DFT results

compound  space group  system  theory  computed min. direct gap [eV]  expt.
WSSe  P-3m1  -  r2SCAN+rVV10  1.773  WSSe (alloy, P63/mmc): optical gap 1.77 eV (1 layer, micro-photoluminescence peak)
In4TeSe2S  Cm  -  DFT-PBE  0.527  -
anhydrous magnesium chloride  P63/mmc  -  GW (G₀W₀@PBE)  6.804  MgCl2 (R-3m): band gap 9.2 eV
bayerite (H3AlO3)  -  -  PBE0@PBE  8.238  -
SrTaNO2  Pmc21  -  HSE06+D3(BJ)  2.237  SrTaNO2 (I4/mcm): band gap 2.1 eV
HScO2  Pa-3  -  DFT-PBE  4.115  -
Mo2Se3Te  P3m1  +1.5% biaxial strain in (0001), no Poisson relaxation  HSE06@PBE  1.517  Mo2Se3Te (alloy, P63/mmc): optical gap 1.42 eV (1 layer, photoluminescence peak)
Mn2Ta2O7  Fd-3m  non-spin-polarized  hybrid DFT (HSE06)  0.153  -
SrPbBr4  P4/nmm  -  hybrid DFT (HSE06)  3.831  -
SnCdO2  P4mm  -  DFT (LDA)  0.963  -
CdAl2Se2Te2  C2  +3% biaxial strain in the (001) plane, other dimensions held  HSE06@PBE  2.231  -
YScGaN3  P3m1  -  DFT (LDA)  1.698  -
tungsten(IV) sulfide  -  two-dimensional (2D) nanosheet, under an in-plane biaxial strain of +1%  PBE+SOC  1.417  -
yttrium monoaluminate  R-3c  -  hybrid DFT (HSE06)  6.793  -
BiSbTe3  R3m  biaxially strained by -2.25% in the (0001) plane  hybrid DFT (HSE06)  0.433  -
RbBiZr2O6  P4/mmm  -  DFT-PBE  2.577  -
potassium aluminium molybdate  P-3m1  at 3 gigapascals  HSE06@PBE  5.749  -
InAl2GaO6  R3  +3% biaxial strain in the (0001) plane, other dimensions held  PBE+D3  2.365  -
SrCaF4  R-3m  +3% biaxial strain in (0001), no Poisson relaxation  PBE+SOC  6.904  -
CdGa2S2Se2  C2  on the lattice of ZnGa2S2Se2  DFT-PBEsol  1.678  -
SnSi7  P-43m  -0.5% biaxial strain in the (001) plane  optB88-vdW  0.414  -
BaCaF2Cl2  P4mm  -1.6% uniaxial strain along [001]  HSE06@PBE  6.554  -
Zn4S3Se  P3m1  biaxially strained by +1% in the (0001) plane  PBE0@PBE  3.198  -
HfGeSi2O8  Pmm2  cell parameters taken from HfGeTi2O8  DFT (r2SCAN)  2.670  -